According to SevenNet-0 (machine-learned potential), orthorhombic BaSrPb$_2$O$_6$ (space group Cmmm, #65) has a lowest Γ-point phonon frequency excluding acoustic modes (imaginary reported as negative) of -74.32 1/cm.
According to DFT-LDA, a nanosheet of SnSSe has a mean 2D Young's modulus of 67.92 N/m.
According to DFT (PBE), kesterite copper zinc tin selenide (under biaxial strain of +1% in the (001) plane) has a V/N of 24.2 Å3/atom. As measured, unstrained Cu2ZnSnSe4 (I-42m) has a volume of 22.93 Å³/atom (diffraction).
At the r2SCAN meta-GGA level, trigonal trimagnesium diphosphide (space group P$\bar{3}$m1, #164) shows an E$_f$ of -0.79 eV per atom. When Mg3P2 (Ia-3) is measured, the formation enthalpy is -464.42 kJ/mol (298 K).
According to TPSS, 4H-Au (space group P63/mmc) (-1.5% uniaxial strain along [0001]) (remark: doubtful: the k-mesh, or the interpolation on it, may be too coarse) has a density of states within about 0.2 eV of the Fermi energy of 0.290 states/eV per atom.
At the HSE06 hybrid DFT level, SrZrO3 (space group R3m) (on the lattice of SrTiO3) shows a calculated minimum vertical band gap of 5.574 eV.
At the DFT (PBEsol) level, monoclinic hafnium(IV) oxide (space group P2$_1$/c, #14) ((001) biaxial strain, ε$_∥$ = +4.5%, ε$_⊥$ = 0) (remark: doubtful) shows a directionally averaged hole effective mass (harmonic mean) of 2.401 m_0.
According to r²SCAN+rVV10, Na2Te (space group Fm-3m) has a V/N of 31.8 Å3/atom. Experimentally, it has a volume of 32.60 Å³/atom (diffraction).
At the HSE06 hybrid DFT level, orthorhombic ordered GaP$_{0.75}$Sb$_{0.25}$ (space group Amm2, #38) shows a calculated VBM–CBM gap of 0.87 eV.
According to GW (G₀W₀@PBE), trigonal ordered In$_{0.5}$Ga$_{0.5}$N (space group P3m1, #156) (at p = 6 GPa) has a calculated VBM–CBM gap of 0.96 eV. In experiments on In0.5Ga0.5N (alloy, wurtzite, P63mc), the band gap is 1.75 eV (film, 295 K, optical absorption).
At the CHGNet 0.3.0 (machine-learned potential) level, orthorhombic HfZrTi$_2$Se$_8$ (space group Pmm2, #25) (under biaxial strain of -1% in the (001) plane) shows a V/N of 24.4 Å3/atom.
At the DFT (PBE) level, tetragonal Bi$_2$IrCoO$_6$ (space group P4mm, #99) shows an E$_f$ of -0.80 eV per atom.